DFT results

Calculations on Ca(ClO2)2 [C2/m] with r²SCAN+rVV10 yield a heat of formation of -0.9 eV/atom. Experimentally, Ca(ClO2)2 (phase not stated) has a formation enthalpy of -162.1 kcal/mol (298 K). With r²SCAN+rVV10, we obtain for CoTeCl [C2/m] a V/N of 21 Å^3/atom. Calculations on PbPO3F [#144] with r²SCAN yield a heat of formation of -2.3 eV/atom. With r²SCAN, we obtain for BaGa2Se4 [#66] a magnetic moment per atom of 0.0 Bohr magnetons per atom. With HSE06, of the electrons alone, at long wavelengths, we obtain for normal spinel MgAl2O4 a n of 1.693 and a Δn of 0.000. When it is measured, the refractive index is 1.718 (spinel, at 589 nm). Calculations on NaNbOF4 [#9] with r²SCAN+rVV10 yield a heat of formation of -3.3 eV/atom. Calculations on B4N4H3F3 [#146] with r²SCAN+rVV10 yield a heat of formation of -1.6 eV/atom. Calculations on SrTc2P2 [#139] with r²SCAN yield a mass density of 6.13 g/cc, an energy relative to competing phases of -48 meV atom⁻¹, a cohesive energy of the solid of 5.06 eV/atom and a Fermi-level density of states of 0.66 per eV per atom. Calculations on Ra3Al2Si2 [#71] with r²SCAN yield a heat of formation of -0.3 eV/atom. Calculations on TlPb2InS4 [#65] with r²SCAN+rVV10 yield a static εr of 64. With r²SCAN+D4, we obtain for SbAsO4 [#11] a static εr of 16. With r²SCAN, for the best-conducting or the mean polarisation, we obtain for LiMgGa2 [#139] (wavelength: 207, thickness: 10) an energy ħω_pl of the lowest plasma resonance (highest-conductivity or mean polarisation) of 13.32 eV. Calculations on beta-WP2 with linear response in PBEsol yield an EPC constant λ of 0.20. With r²SCAN, we obtain for Ba2PdH5 [#107] a magnetic moment per atom of 0.0 Bohr magnetons per atom. Calculations on Sr2Rh3As [#166] with PBE yield a V/N of 19 Å^3/atom. Calculations on LiCu2Si [#225] with r²SCAN, from the optical spectrum yield an ωp,intra of 7.76 eV. Calculations on LiDyPdBi [#216] with a learned potential, Reuss's bound at 300 K, on a structure that the potential relaxed and DFT didn't yield a MLFF Reuss bound on the bulk modulus at room temperature of 65.2 GPa. Calculations on LiMg2Ni2Sb2 [R3m] (pair: Li Mg) with PET-OMATPES, in a cluster expansion on structures that the potential relaxed and DFT didn't yield an order–disorder Tc (MLIP cluster expansion) of 3250 K, a proportion of antisites at 1000 K predicted by a cluster expansion of machine learning interatomic potential energies of 0.6 % and a chemical ordering energy from a cluster expansion fitted to a machine-learning potential of 74 meV atom⁻¹. Calculations on NaLiW2N2F8 [P1] with PBEsol, on the structure from r²SCAN, of the electrons alone, at long wavelengths yield a n (PBEsol) of 1.660 and a PBEsol-calculated refractive-index anisotropy Δn of 0.395. Calculations on AlSiS [#166] with a calculation of effective masses (r²SCAN on HSE06+D3's structure, without spin-orbit coupling) yield a lowest hole effective mass in any crystal direction of 0.30 m_e, a separation ΔE between the top valence band and the next lower band at the hole band edge of 0.00 eV, a minimum energy separation to the next conduction band for states near the CBM of 0.37 eV and a minimum energy spacing between the highest and second-highest valence bands near the band edge of 0.00 eV. Calculations on NaMn2As2 [#139] with r²SCAN yield a V/N of 20 Å^3/atom. Calculations on BaCuF4 [Cmc21] with r²SCAN+rVV10 yield a V/N of 14 Å^3/atom. When it is measured, the volume is 14.46 Å³/atom (diffraction). Calculations on SrC4O4 [#12] with r²SCAN yield a mass density of 2.58 g/cc and a cohesive energy of the solid of 6.07 eV/atom. Calculations on Cs2NaYCl6 [#225] with r²SCAN yield a heat of formation of -2.5 eV/atom. In experiments on Cs2NaYCl6 (Fm-3m), the formation enthalpy is -2400 kJ/mol (ideal cryolite (elpasolite), cubic, single crystal, 298 K, solution calorimetry with thermochemical cycle).